DFT results

When CaYAgSe₃ (Cmcm, No. 63) is calculated with HSE, the density is 5.328 g/cm³, the mean distance to the nearest neighbour is 2.711 Å, the lattice constant a is 4.079 Å, the lattice constant b is 13.49 Å, the lattice constant c is 10.73 Å and the mean distance from the Ca site to its 6 nearest neighbours is 3.092 Å.
When ScZr₄Cd (Cmmm, No. 65) is calculated with PET-MAD-S 1.6 (machine-learned potential), the shear modulus (Hill average) is 28.71 GPa, the Young's modulus (Hill average) is 76.01 GPa, the Poisson's ratio (Hill average) is 0.324, the longitudinal speed of sound in a polycrystal is 4.173 km/s, the transverse speed of sound in a polycrystal is 2.129 km/s and the elastic Debye temperature is 250.4 K.
We ran r²SCAN on Al₅P₂Sb₃ (Imm2, No. 44) and found that its density is 3.660 g/cm³, its mean distance to the nearest neighbour is 2.472 Å, its lattice constant a is 4.162 Å, its lattice constant b is 20.80 Å, its lattice constant c is 5.892 Å and its mean distance from the Al site to its 4 nearest neighbours is 2.555 Å.
When CaBi2ZrO6 (R-3) is calculated with r²SCAN, the lattice constant a is 6.056 Å, the lattice constant c is 14.46 Å, the density is 6.996 g/cm³ and the mean distance to the nearest neighbour is 2.178 Å.
When CaO₂ (C2/c, No. 15) is calculated with DD-PBE0, the calculated band gap is 6.26 eV.
When La2Zn2PSbO2 (P4mm) (+3% uniaxial strain along [100]) is calculated with GAM, the volume is 21.1 Å³/atom.
When Ti5Ru (P4/mmm) is calculated with AM05, the formation energy is -0.21 eV/atom.
When BaAlGaSn₂ (I-4m2, No. 119) is calculated with PET-MAD-S 1.6 (machine-learned potential) (remark: doubtful: it relaxed to a cell whose proportions differ from the given one's by over 8%), the volume is 27.6 Å³/atom.
We ran HSE06+D3(BJ) on BeSe (P-3m1, No. 164) and found that its calculated band gap is 3.81 eV. Experimentally, BeSe (F-43m) has a band gap of 4.2 eV.
When Na₂InAsI₆ (R3, No. 146) is calculated with r2SCAN+D3(BJ), the formation energy is -0.95 eV/atom.
When Ir4NiAu (P4/mmm) is calculated with HISS, the density of states within about 0.2 eV of the Fermi level is 0.544 states/eV per atom.
When Si₂CGe (Pmn2₁, No. 31) (+2.4% uniaxial strain along [010]) is calculated with GGA-PBEsol, the density of states within about 0.2 eV of the Fermi level is 0.199 states/eV per atom, the energy relative to the unstrained cell is 3.013 meV/atom and the uniaxial stress, positive in tension is 1.381 GPa.
When Sc₂TeSe₃ (Cm, No. 8) is calculated with HSE, the density of states within about 0.4 eV of the Fermi level is 0.197 states/eV per atom.
When rock-salt ScN (Fm-3m) (+1.5% uniaxial strain along [111]) is calculated with DFT-LDA (remark: without LO-TO splitting), the highest zone-center phonon is 313 cm-1. Experimentally, ScN (Fm-3m) has a highest zone-centre phonon of 340.7 cm⁻¹ (film, spectroscopic ellipsometry).
When Ta2GeC (P63/mmc) is calculated with GGA-PBEsol, the lowest optical phonon at the zone centre (negative if imaginary) is 77.69 cm⁻¹.
When GaNbO4 (P2/c) is calculated with GGA-PBEsol, the formation energy is -2.44 eV/atom.
We ran optB88-vdW on TiHg (P4/nmm, No. 129) (remark: doubtful) and found that its density of states within about 0.2 eV of the Fermi level is 0.851 states/eV per atom and its mean Fermi velocity is 3.232 10⁵ m/s.
We ran LAK on SrAsH (P2₁/m, No. 11) (-0.8% biaxial strain in the (010) plane) and found that its energy relative to the unstrained cell is 0.701 meV/atom and its mean in-plane stress, positive in tension is -0.595 GPa.
When Mo3As (Pm-3n) (on the lattice of Nb3As) is calculated with GGA-PBEsol (remark: doubtful; without LO-TO splitting), the highest zone-center phonon is 209 cm-1.
We ran r²SCAN on Mo₂O₃ (R-3c, No. 167) (+1.5% uniaxial strain along [11-20]) and found that its volume is 10.5 Å³/atom.
We ran GGA-PBEsol on Ta₂Os (P-3m1, No. 164) and found that its lowest optical phonon at the zone centre (negative if imaginary) is 139.7 cm⁻¹.
When Zr₃Ga (Pm-3m, No. 221) (on the lattice of Zr3Sn) is calculated with r²SCAN (remark: doubtful: two programs disagree under PBEsol), the electron-phonon coupling constant λ is 0.524.
When Bi₄Se₃ (R-3m, No. 166) is calculated with vdW-DF-cx (remark: doubtful: it includes the strain energy of another functional's geometry), the formation energy is -0.30 eV/atom.
When Hg₃SeTe₂ (I-4m2, No. 119) (-2.25% uniaxial strain along [100], other dimensions held) is calculated with r²SCAN, the mean distance to the nearest neighbour is 2.751 Å, the shortest distance from Te to its first shell of neighbours is 2.808 Å and the longest distance from Te to its first shell of neighbours is 2.813 Å.